Q: What does LDA give for ScIn2Al3N6 (P31m)?
A: The mean electron mass is 0.32 electron masses.

Task: estimate the PBEsol result for MgZnSiO4 (Imma) (-0.8% biaxial strain in the (001) plane).
Answer: energy relative to the unstrained cell 0.932 meV/atom and mean in-plane stress, positive in tension -1.712 GPa

Task: estimate the PET-OMat-S (machine-learned potential) result for IrRhAl2 (P4/mmm) (-1% biaxial strain in the (001) plane).
Answer: volume 13.5 Å³ per atom

Task: estimate the PBE result for Co2Ni2Cu (R3m) (+1.5% biaxial strain in the (0001) plane).
Answer: density of states within about 0.2 eV of the Fermi level 1.058 states/eV per atom, spin polarisation near the Fermi level -68.71 % and largest spin moment on one atom 1.661 μB

Q: What does PBEsol give for a sheet of WTe2 (-1% biaxial strain in its plane)?
A: The calculated band gap is 1.24 eV.

Q: What does PBEsol give for Co4B3 (C2/c)?
A: The net moment is 0.13 μB per atom.

Task: estimate the PBEsol result for CdHg3Te4 (P-4m2) (+1.5% shear strain between [100] and [001]).
Answer: energy relative to the unstrained cell 0.373 meV/atom and shear stress 0.261 GPa

Task: estimate the PET-OMat-S (machine-learned potential) result for platinum manganese (P4/mmm) (remark: not the ground state).
Answer: bulk modulus 142 GPa

Q: What does PBEsol give for CdHg4S5 (R3m)?
A: The volume is 25.4 Å³ per atom.

Q: What does PBE give for AlNbO4 (P-4m2) (at 20 GPa)?
A: The lattice constant a is 3.329 Å, the lattice constant c is 4.969 Å, the density is 5.544 g/cm³, the mean distance to the nearest neighbour is 1.883 Å, the shortest distance from O to its first shell of neighbours is 1.876 Å and the longest distance from O to its first shell of neighbours is 1.890 Å.

Q: What does optB86b-vdW give for an ultrathin sheet of InSbSe3?
A: The mean electron mass is 0.14 electron masses.

Task: estimate the PBE0 result for Cu2InGaTe4 (I-4) (+3% uniaxial strain along [001], other dimensions held).
Answer: calculated band gap 1.58 eV
Experimentally, Cu2InGaTe4 (alloy, I-42d) has a band gap of 1.27 eV (film, optical absorption).

Task: estimate the LDA result for hexagonal H2CdO2.
Answer: mean electronic relative permittivity 3.707, long-wavelength refractive index (mean over directions) 1.925, birefringence (extraordinary less ordinary index) -0.227 and lowest optical phonon at the zone centre (negative if imaginary) 252.8 cm⁻¹
Measurements on it find a refractive index of 1.7 (at 589 nm, least principal value).

Q: What does rSCAN give for chromium(III) fluoride (R-3c) (spins alternating (10-10) planes)?
A: The largest spin moment on one atom is 2.819 μB.
As measured, CrF3 (R-3c) has an ordered moment of 3 μB (for Cr, 4.2 K).

Q: What does PET-MAD-S 1.6+D3(BJ) (machine-learned potential) give for hafnium(IV) nitride (I-43d)?
A: The volume is 15.3 Å³ per atom.

Task: estimate the PBE+D3(BJ) result for BiVS4 (P2/m) (+1.5% uniaxial strain along [010], other dimensions held) (remark: doubtful).
Answer: spin polarisation near the Fermi level 39.13 %

Task: estimate the MACE-MPA-0 (machine-learned potential) result for CuPt-ordered In2PAs (remark: without LO-TO splitting).
Answer: top optical phonon 290 cm⁻¹

Task: estimate the PBE result for Hf2TiWSi8 (C222) (+3.38% shear strain between [001] and [100]).
Answer: density of states within about 0.4 eV of the Fermi level 0.306 states/eV per atom, energy relative to the unstrained cell 5.914 meV/atom and shear stress 3.769 GPa

Task: estimate the rev-vdW-DF2 result for Sn3GeSe4 (Cm).
Answer: energy of formation -0.40 eV per atom

Q: What does PBEsol give for Zr2FeCu3 (R-3m) (remark: doubtful)?
A: The density of states within about 0.2 eV of the Fermi level is 0.888 states/eV per atom.

Q: What does PET-OMat-S (machine-learned potential) give for Hf3Zr2C4N (Cm) (remark: without LO-TO splitting)?
A: The top optical phonon is 642 cm⁻¹.

Q: What does LDA give for AuScPb2 (Fm-3m)?
A: The density of states within about 0.2 eV of the Fermi level is 0.819 states/eV per atom and the mean Fermi velocity is 4.980 10⁵ m/s.

Task: estimate the PBE result for Hg2Zn2S3Se (Pm).
Answer: energy of formation -0.41 eV per atom

Q: What does r2SCAN give for VNbN2 (P3m1) (at 3 GPa)?
A: The density of states within about 0.2 eV of the Fermi level is 0.473 states/eV per atom and the mean Fermi velocity is 2.827 10⁵ m/s.

Task: estimate the PBEsol result for KLaHf2O6 (Amm2).
Answer: volume 13.6 Å³ per atom

Q: What does HSEsol give for MgZnO2 (P3m1)?
A: The calculated smallest direct gap is 3.406 eV.
Experiment gives MgZnO2 (alloy, P63mc) a band gap of 4.5 eV (film).

Q: What does LDA give for Pt2Si (Pnma)?
A: The calculated band gap is 0.00 eV.

Q: What does PBE give for FeNbS4 (Pm) (remark: doubtful: it includes the strain energy of another functional's geometry)?
A: The energy of formation is -0.68 eV per atom.

Task: estimate the PET-MAD-S 1.6 (machine-learned potential) result for magnesium silicon arsenide (R-3m).
Answer: shear modulus (Hill average) 46.94 GPa, Young's modulus (Hill average) 116.9 GPa, elastic constant C11 141.0 GPa, elastic constant C12 54.26 GPa, elastic constant C13 40.24 GPa and elastic constant C33 137.3 GPa

Task: estimate the PBE+D3(BJ) result for PbZnTe2 (P-6m2) (at 0.5 GPa).
Answer: volume 35.1 Å³ per atom

Task: estimate the LDA result for 1T'-TaTe2 (C2/m) (+2.4% biaxial strain in the (001) plane).
Answer: density of states within about 0.2 eV of the Fermi level 0.411 states/eV per atom

Task: estimate the PBEsol result for B2CS (R3m) (+2.4% biaxial strain in the (11-20) plane, other dimensions held).
Answer: mean distance to the nearest neighbour 1.696 Å, shortest distance from C to its first shell of neighbours 1.587 Å and longest distance from C to its first shell of neighbours 1.736 Å